Calculated properties

Q: What does HISS give for Na2SnGeCl6 (space group R3)?
A: The Debye temperature from elastic wave velocities is 130.2 K.

Q: What does r²SCAN give for C11b Ti2Pd?
A: The Debye temperature from elastic wave velocities is 410.1 K.

Task: estimate the HSE06 result for Ti2WAl3 (space group Cmmm).
Answer: Debye temperature from elastic wave velocities 431.9 K

Task: estimate the PBEsol result for CsKZn2P2 (space group P-3m1).
Answer: Debye temperature from elastic wave velocities 297.1 K

Q: What does PBEsol give for Sc2SbTe (space group P4/mmm)?
A: The Debye temperature from elastic wave velocities is 298.4 K.

Q: What does PET-OMat-S (machine-learned potential) give for CrPdFe2Ni2 (space group Imm2) (remark: not the ground state)?
A: The Debye temperature from elastic wave velocities is 437.5 K.

Q: What does PBEsol give for In3GaSbAs3 (space group Amm2)?
A: The Debye temperature from elastic wave velocities is 240.5 K.

Q: What does MACE-MPA-0 (machine-learned potential) give for Nb4N4S3O (space group P1)?
A: The Debye temperature from elastic wave velocities is 378.5 K.

Task: estimate the PBEsol result for Cd3MgSe2Te2 (space group P3m1).
Answer: Debye temperature from elastic wave velocities 169.9 K

Task: estimate the PBEsol result for MgZr3Pt2PdAl2 (space group Amm2).
Answer: Debye temperature from elastic wave velocities 328.7 K

Q: What does PBE0 give for Cu2ZnSiSSe3 (space group Cm)?
A: The Debye temperature from elastic wave velocities is 308.4 K.

Task: estimate the PBEsol result for ZrRu2Zn (space group P4/mmm).
Answer: Debye temperature from elastic wave velocities 359.5 K

Task: estimate the BEEF-vdW result for RhIn2 (space group Fm-3m).
Answer: Debye temperature from elastic wave velocities 211.3 K

Task: estimate the MACE-MPA-0 (machine-learned potential) result for Ga2Al2N3P (space group Cmm2).
Answer: Debye temperature from elastic wave velocities 544.5 K

Q: What does PBEsol give for Ti3Sb (space group Cmcm)?
A: The Debye temperature from elastic wave velocities is 282.5 K.
In experiments on Ti3Sb (Pm-3n), the Debye temperature is 251 K (polycrystal, calorimetric, T³ term of the low-temperature heat capacity).

Q: What does r²SCAN give for Sr2Au3Ga (space group Pmm2)?
A: The Debye temperature from elastic wave velocities is 165.0 K.